DFT results

Compound & Symmetry & System & expt. & Functional & Remark & Result \\
\hline
LaBrClI & Pm & sheared by +1.12% between the [100] and [010] axes & - & r2SCAN+SOC & - & energy relative to the unstrained cell 0.267 meV/atom; shear stress 0.236 GPa \\
Ta₂V & P4/nmm & in the Ta₂Mo lattice & - & DFT-r2SCAN & without LO-TO splitting & highest zone-center phonon 216 cm⁻¹ \\
Ba₂BiSbO₅ & P2₁ & - & - & DFT-PBEsol & doubtful & hole mass (harmonic mean over directions) 1.986 m_e \\
ZrTaGaC & P-3m1 & - & - & DFT-r2SCAN & - & lowest optical phonon at the zone centre (negative if imaginary) 66.73 cm⁻¹ \\
Sn₃PbS₂Se₂ & C2/m & - & - & DFT-r2SCAN & doubtful: the cells may differ in a second way, such as a distortion that only some of them made, so their differences needn't come from the stated change & computed band gap 0.00 eV \\
ordered Si₁.₅Ge₁.₅N₄ & R3̄m & in the Zr₃Si₃N₈ lattice & - & MACE-MPA-0 (machine-learned potential) & - & lowest optical phonon at the zone centre (negative if imaginary) 153.7 cm⁻¹ \\
Mg2GaBiO6 & R3 & - & - & PBEsol0 & - & volume 10.6 Å³ per atom \\
LaAlGe & I41md & - & volume 23.23 Å³/atom (diffraction) & PET-OMAD-S (machine-learned potential) & - & volume 22.9 Å³ per atom \\
MgZn₂O₃ & I4̄m2 & - & - & PET-OMat-S (machine-learned potential) & - & volume 12.3 Å³ per atom \\
K₂PdH₆ & Fm3̄m & - & - & DFT-PBEsol & - & shear modulus (Hill average) 9.21 GPa; Young's modulus (Hill average) 23.42 GPa; elastic constant C11 28.89 GPa; elastic constant C12 11.10 GPa; elastic constant C44 9.43 GPa \\
PtSiGe & Pmn21 & - & - & vdW-DF3-opt2 & - & density of states within about 0.4 eV of the Fermi level 0.373 states/eV per atom; energy of mixing from PtGe2 and PtSi2 in the Pnnm structure -3.292 meV/atom \\
Zn5S2Se2Te & R3m & - & - & DFT-r2SCAN & - & lowest optical phonon at the zone centre (negative if imaginary) 36.28 cm⁻¹ \\